Calculated properties

compound, symmetry, system, theory, remark, highest phonon wavenumber at q = 0 (without LO–TO splitting) [1/cm], lab value
Mg2SiO4, "P-3m1, No. 164", -, DFT-r2SCAN, without LO-TO splitting, 983, Mg2SiO4 (Fd-3m): highest zone-centre phonon 834 cm⁻¹ (Raman)
ordered Mg0.4Cd0.6S, "Imm2, No. 44", "(100) biaxial strain, ε = +1%", DFT-PBEsol, without LO-TO splitting, 344, -
CuPS3, "P4_2/mnm, No. 136", uniaxial strain ε = +2.4% along [001], DFT-r2SCAN, without LO-TO splitting, 567, -
Au3Cu, Pm-3m, "-4.5% uniaxial strain along [111], other dimensions held", DFT-PBEsol, without LO-TO splitting, 196, -
BaHfSiO5, "C2/c, No. 15", -, SevenNet-0+D3(BJ) (machine-learned potential), without LO-TO splitting, 925, -
SrAgRhH6, "F-43m, No. 216", -, DFT-PBEsol, without LO-TO splitting, 1884, -
Al4N3As, Pmm2, -, DFT-r2SCAN, without LO-TO splitting, 682, -
NiSi, "Pmmn, No. 59", -, DFT (LDA), without LO-TO splitting, 433, "NiSi (Pnma): highest zone-centre phonon 398 cm⁻¹ (film, Raman scattering at room temperature)"
NbWTiC3, Cm, -, PET-OMAD-S (machine-learned potential), without LO-TO splitting, 640, -
AcInSe2, "R-3m, No. 166", -, DFT-r2SCAN, without LO-TO splitting, 138, -
ordered In0.5Ga0.5N, "R-3m, No. 166", -, PET-OMat-S (machine-learned potential), without LO-TO splitting, 530, -
CaCu2SiS4, "I-42m, No. 121", uniaxial strain ε = -0.8% along [100], DFT-HSE06, without LO-TO splitting, 523, -